First-principles data

compound; space group; system; functional; remark; result; observed
orthorhombic perovskite KNbO₃; -; -; TASK; -; me* 0.57 m0; -
Hf₂GaC; R3m, no. 160; at 6 gigapascals; WC; doubtful: the average over energy may be far from the value at the Fermi level itself, and can even change the other way; N(E) within ~0.2 eV of EF 0.280 states/eV per atom; -
RbAuF₆; R3̄, no. 148; -; r²SCAN+rVV10; -; orientationally averaged effective hole mass (harmonic average) 4.406 m0; -
Rh₂CoIn; I4/mmm, no. 139; -; SevenNet-l3i5 (machine-learned potential); "doubtful: it relaxed to a cell whose proportions differ from the given one's by over 8%; without LO-TO splitting"; highest phonon wavenumber at q = 0 (without LO–TO splitting) 198 cm-1; -
Mo₃CrN₄; R3̄m, no. 166; -; WC; doubtful; magnetic moment 0.34 Bohr magnetons per atom; -
Fe5BGe2; I4/mcm; -; DFT (r2SCAN); -; magnetic moment 1.40 Bohr magnetons per atom; -
Co₂Ni₃Pt₅Cu₆; P1, no. 1; P1 site ordering, fraction of unlike pairs = 59%; BEEF-vdW; -; magnetic moment 0.37 Bohr magnetons per atom; -
W3Se4STe; Cm; at 4 GPa; r²SCAN+D3(BJ); -; volume 19.6 Å^3/atom; -
AgAl₂S₄; P4̄2m, no. 111; biaxially strained by +1.5% in the (001) plane; N12; -; "N(E) within ~0.2 eV of EF 0.687 states/eV per atom; strain energy per atom 2.328 meV per atom; direction-averaged in-plane stress σip (positive for tension) 1.208 GPa"; -
SrCaHf₂O₆; P4/mmm, no. 123; -; PBE0@PBE; -; calculated minimum vertical band gap 6.611 eV; -
Pt₃Pd₂In; Fddd, no. 70; biaxially strained by -3% in the (001) plane; DFT (PBEsol); doubtful; strain energy per atom 25.30 meV per atom; -
Hf₂Cr₃Fe; R3̄m, no. 166; -; optPBE-vdW; doubtful: it includes the strain energy of another functional's geometry; formation energy -0.14 eV/atom; -
BN; Fmm2, no. 42; -; rev-vdW-DF2; -; volume 8.9 Å^3/atom; BN (F-43m): volume 5.91 Å³/atom (diffraction)
CrCo₅; P6̄2m, no. 189; -; DFT (PBEsol); doubtful; magnetic moment 0.64 Bohr magnetons per atom; -
MnSn₂O₂Cl₂; C2/m, no. 12; up-up-down magnetic order; LDA+U; -; "max. atomic spin moment ms 4.017 Bohr magnetons; E − E(FM start) -8.113 meV per Mn atom"; -
double perovskite Cs₂NaScCl₆; Fm3̄m, no. 225; -; DFT (r2SCAN); doubtful; me* 3.18 m0; -
Zn4SSeTe2; P-4m2; -; hybrid DFT (HSE06); -; calculated minimum vertical band gap 1.973 eV; -
CsGaTe2; Ama2; -; DFT (r2SCAN); -; formation energy -0.85 eV/atom; -
Pd₅PbSb; P4/mmm, no. 123; -; PET-MAD-S 1.6 (machine-learned potential); -; "elastic constant C44 53.20 GPa; isotropic Poisson ratio (VRH) 0.359; polycrystalline longitudinal sound velocity 3.924 km/s; isotropic aggregate VS 1.842 km/s; Debye temperature ΘD from the average sound velocity 236.0 K"; -
PdSnBi; R-3m; -; rVV10; -; volume 25.9 Å^3/atom; -
Sn2HfPbO6; P4mm; -; QSGW; -; calculated energy gap 3.69 eV; -
InGa₂BP₄; P4̄m2, no. 115; -; MS1; -; formation energy -0.17 eV/atom; -
NiInSn; F4̄3m, no. 216; -; DFT-LDA; -; calculated energy gap 0.00 eV; -
Sc₄Te₃Se; Fm3̄m, no. 225; -; DFT (PBEsol); -; volume 23.4 Å^3/atom; -
Cd₂Mn₂SSe₃; P1, no. 1; -; DFT (r2SCAN); -; formation energy -0.87 eV/atom; -
GaIn₅As₃Sb₃; Pmm2, no. 25; -; DFT (PBEsol); -; calculated energy gap 0.00 eV; -
Cs₂AuBi; Cmcm, no. 63; -; DFT (r2SCAN); -; formation energy -0.56 eV/atom; -
Ta₄Mo₃; I4/mmm, no. 139; uniaxial [100] strain of +1%; EAM (force field); -; "strain energy per atom 0.940 meV per atom; axial stress under uniaxial loading (tensile positive) 1.784 GPa"; -
Ti2Sn; P63/mmc; -3% uniaxial strain along [11-20]; DFT (PBEsol); -; "N(E) within ~0.2 eV of EF 0.648 states/eV per atom; strain energy per atom 8.313 meV per atom; axial stress under uniaxial loading (tensile positive) -4.834 GPa"; -
Sr₂Ag₂PSb; P6̄m2, no. 187; biaxially strained by +3% in the (101̄0) plane; DFT (r2SCAN); doubtful: so small a gap may close between the k-points; calculated energy gap 0.04 eV; -
Be₂Zn₂STe₃; Pmm2, no. 25; at 2 gigapascals; mBJ; -; calculated energy gap 2.31 eV; -
NbBi₆O₁₂; R3̄, no. 148; -; DFT (PBEsol); -; N(E) within ~0.4 eV of EF 0.420 states/eV per atom; -